First-principles data

GGA-PBEsol predicts that PdNO₂F₆ [Cmmm] (at p = 1.5 GPa) has a magnetic moment per atom of 0.09 Bohr magnetons per atom.

HSE gives AgIn₅S₈ [F4̄3m] an E_f of -0.65 eV/atom.

PET-MAD-S 1.6 (machine-learned potential) predicts that SnPd₅As [P4/mmm] has a lowest zone-centre optic mode frequency (negative when imaginary) of 80.22 cm^-1.

GGA-PBEsol gives Ru₃Ta [P6₃/mmc] a lowest zone-centre optic mode frequency (negative when imaginary) of 49.92 cm^-1.

DD-RSH-CAM predicts that Ga₂MgSe₃Te [P1] (uniaxially strained by -0.75% along [010]) has a calculated band gap of 2.91 eV.

HSE gives In2Al4P5As [P3m1] a calculated band gap of 1.81 eV.

HSE predicts that Zr₂Lu₂S₇ [Fd3̄m] has a density ρ of 4.976 g/cm3, a mean NN distance of 2.588 Å, a lattice parameter a of 12.64 Å and a S-site bond distance averaged over the first neighbor shell of 2.584 Å.

r²SCAN gives ScLaS₂ [P4/mmm] (with the lattice vectors of LaYS₂) an in-plane ρλ product of 11.17 10⁻¹⁶ Ω m² and a ρ0λ along c of 10.68 10⁻¹⁶ Ω m².

GGA-PBEsol predicts that Ag₃KSe₂ [P3̄m1] has a lowest zone-centre optic mode frequency (negative when imaginary) of 43.60 cm^-1, a direction-averaged optical dielectric constant of 6.042, a Tr(κL)/3 at 300 K of 0.555 W m⁻¹ K⁻¹, a basal-plane (⊥ c) lattice thermal conductivity at T = 300 K of 0.723 W m⁻¹ K⁻¹, a lattice thermal conductivity parallel to c (300 K) of 0.220 W m⁻¹ K⁻¹ and a directionally averaged lattice thermal conductivity at 300 K without isotope scattering of 0.557 W m⁻¹ K⁻¹. In the lab, Ag3KSe2 (C2/m) shows a thermal conductivity of 0.4 W/(m K) (295 K, approximate value from the abstract).

optB88-vdW predicts that WTiCrN₃ [P3m1] has an E_f of -0.96 eV/atom.

HSE gives SnSi₃Ge₆ [Cm] (at p = 2 GPa) a calculated band gap of 0.88 eV.

rVV10 gives In₂S₃ [C2/m] (with the lattice vectors of Sn₂S₃) (remark: doubtful: it relaxed to a cell whose proportions differ from the given one's by over 8%) a lowest zone-centre optic mode frequency (negative when imaginary) of -107.3 cm^-1.

GGA-PBEsol predicts that Zn₂BeMnO₄ [I4̄2m] (with the lattice vectors of MgBeZn₂O₄) has a lowest zone-centre optic mode frequency (negative when imaginary) of 127.7 cm^-1.

r²SCAN gives beta-PbO2 [P42/mnm] (+1.5% uniaxial strain along [100]) a strain energy of 0.593 meV/atom and an applied uniaxial stress (σ > 0 for tension) of 0.949 GPa.

r²SCAN gives Al₃BP₄ [P4̄m2] a calculated band gap of 1.25 eV.

vdW-DF3-opt1 predicts that chalcopyrite MgSiP₂ [I4̄2d] has a volume per atom of 20.9 A^3/atom. Measurements on it find a volume of 20.65 Å³/atom (diffraction).

GGA-PBEsol predicts that HfBaF₆ [R3̄m] has a volume per atom of 15.2 A^3/atom.

DD-r2SCANH gives InPbCsCl₆ [P312] a calculated band gap of 6.45 eV.

HSE predicts that TiZrNa₂RbCsO₆ [Amm2] has a volume per atom of 16.5 A^3/atom.

GGA-PBEsol predicts that Ru₃Nb [Pmm2] has an electronic density of states near the Fermi level (within about 0.2 eV) of 1.057 states/eV per atom, an avg. Fermi velocity vF of 3.717 10⁵ m/s, a direction-averaged Drude plasma frequency of 6.057 eV, an orientation-averaged ρλ product of 6.319 10⁻¹⁶ Ω m² and a total energy with respect to the P63/mmc structure of 55.31 meV/atom.

r²SCAN gives GaTl₂AgF₆ [P3̄m1] an E_f of -2.18 eV/atom.

vdW-DF-cx predicts that NiNbGe [I4/mmm] has a volume per atom of 14.1 A^3/atom.

PBE0 predicts that Al2Se2Te [I41md] (-4.5% uniaxial strain along [100]) has a calculated band gap of 3.81 eV.

TASK gives Zr₂HfS₂Se₄ [P3m1] (-0.75% isotropic strain within the (0001) plane) a calculated band gap of 0.94 eV.